[PET-OMAD-S (machine-learned potential)] Ti2NbN3 (I4/mmm): volume = 9.7 A^3/atom
[PBEsol] HfZrTi2As2 (I4mm, no. 107), under 5 GPa pressure: volume = 16.5 A^3/atom
[PBEsol] Mg2HfTiO6 (R3, no. 146), uniaxial strain ∥ [0001]: -0.75%: volume = 10.7 A^3/atom
[r2SCAN+D4] RbIO3 (R3m, no. 160): volume = 18.4 A^3/atom; vs experiment: RbIO3 (Pm-3m): volume 18.47 Å³/atom (diffraction)
[HSE06] Sc4As3S (Cmmm, no. 65), +2% isotropic strain within the (001) plane: volume = 20.3 A^3/atom
[PBEsol] In4AlGaP4Sb2 (P1, no. 1): volume = 26.2 A^3/atom
[rVV10] AsSb3Se2Te4 (R3m, no. 160): volume = 31.0 A^3/atom
[r2SCAN-L] TiNbSiGe (Pmm2): volume = 16.0 A^3/atom
[EAM (force field)] AgCuAl3 (I4mm): volume = 15.9 A^3/atom
[r2SCAN] B2CTe (I-42d, no. 122): volume = 11.5 A^3/atom
[PBEsol] MnPdCuGe2 (I-4m2, no. 119): volume = 15.3 A^3/atom
[PBEsol] Ba2Eu2InGa3Al4 (I4mm, no. 107): volume = 25.7 A^3/atom
[OFR2] Zr6NiGa2 (P-62m, no. 189), under 4 GPa pressure: volume = 18.9 A^3/atom
[optB88-vdW] LaTlSeTe (R3m, no. 160): volume = 35.1 A^3/atom
[rVV10] Sn3SSe5 (R3): volume = 26.5 A^3/atom
[r2SCAN+SOC] ZrTiCo2Cu2In2 (P-4m2, no. 115), +0.8% isotropic strain within the (110) plane: volume = 15.1 A^3/atom